Simulation summary

[WC] zavaritskite (BiOF): computed smallest direct gap = 3.126 eV [observed: band gap = 3.4 eV]
[DFT-LDA] Sb2Te3 (R-3m): elastic constant C44 = 42.64 GPa
[MACE-MPA-0 (machine-learned potential)] ZrTi2O6 (C222): volume = 22.0 Å³ per atom
[PET-OMAD-S (machine-learned potential)] GaN (R-3m): volume = 11.9 Å³ per atom [observed: GaN (P63mc): volume = 11.52 Å³/atom (diffraction)]